compound	space group	system	experiment	method	remark	result
CdHgSTe	P2	+3% biaxial strain in the (100) plane, other dimensions held	-	PBE	-	average nearest-neighbor distance ⟨dNN⟩ 2.655 angstrom; shortest Cd–neighbor distance in the first coordination shell 2.544 angstrom; longest Cd bond length in the first coordination shell 2.674 angstrom
Pt₄GeSi	P6̄m2	-	-	PET-OMat-S (machine-learned potential)	-	single-crystal elastic constant C11 218.8 GPa; single-crystal elastic constant C12 305.1 GPa; single-crystal elastic constant C13 146.8 GPa; single-crystal elastic constant C33 163.8 GPa; single-crystal elastic constant C44 49.01 GPa
Mg₃ZnS₄	C2/m	-	-	PBEsol	-	volume per atom 17 Å3/atom
GeTi₃O₈	P312	-3% uniaxial strain along [0001]	-	r2SCAN	doubtful	directionally averaged hole effective mass (harmonic mean) 2.628 m₀
cubic barium titanium oxide	Pm3̄m	-	BaTiO3 (P4mm): Poisson's ratio 0.31 (polycrystal), longitudinal speed of sound 5.3 km/s (piezoelectric transducer material), transverse speed of sound 3160 m/s (298 K, poled ceramic, constant D (piezoelectrically stiffened))	r2SCAN	-	Poisson's ratio (Voigt–Reuss–Hill average) 0.229; longitudinal sound speed in the polycrystalline material 7.481 km/s; transverse acoustic velocity vT in polycrystalline form 4.433 km/s; Debye temperature from elastic constants 625.3 K
RuFe₂Pd	P4/mmm	-	-	MACE-MPA-0 (machine-learned potential)	-	volume per atom 14 Å3/atom
t-elemental selenium	-	-	-	WC	doubtful: it includes the strain energy of another functional's geometry	energy difference ΔE with respect to the P3121 phase 0.01 meV per atom
Hf2SiN4	Pm	-	-	LDA	doubtful	CBM effective mass 1.05 m₀
Ta₂W₂Mo	Fmm2	-2.4% uniaxial strain along [001]	-	MACE-MPA-0 (machine-learned potential)	-	volume per atom 17 Å3/atom
WN (tungsten mononitride)	P6₃/mmc	-3% biaxial strain in the (0001) plane	unstrained WN (P-6m2): volume 10.23 Å³/atom (diffraction)	PBEsol	-	volume per atom 10 Å3/atom
Zr₂VRu₃Si₃	Amm2	+1.8% shear strain between [100] and [010]	-	PBE	-	N(E) within ~0.2 eV of EF 0.624 states/eV per atom; spin polarization near the Fermi level 21.52 %; strain energy per atom 1.876 meV per atom; shear stress τ 2.184 GPa
ZnF₂ (zinc difluoride)	Fm3̄m	-	ZnF2 (P42/mnm): volume 11.55 Å³/atom (diffraction)	PBE+D3	-	volume per atom 11 Å3/atom
CuPt-ordered In2PAs	R3m	-1.5% biaxial strain in the (0001) plane	-	PET-OMAD-S+D3(BJ) (machine-learned potential)	-	lowest optical phonon frequency at Γ (imaginary shown as negative) 42.11 cm^-1
GaAl₆As₆P	R3m	-	-	optB88-vdW	-	volume per atom 23 Å3/atom
NbSeTe	P3m1	-2.4% biaxial strain in the (0001) plane	-	PBE+D3(BJ)	-	volume per atom 22 Å3/atom
GdRh₄B₄	P4₂/nmc	-	a = 5.309, c = 7.417 Å (CeCo4B4 type)	PBE+U	-	lattice constant a 5.341 angstrom; c 7.486 angstrom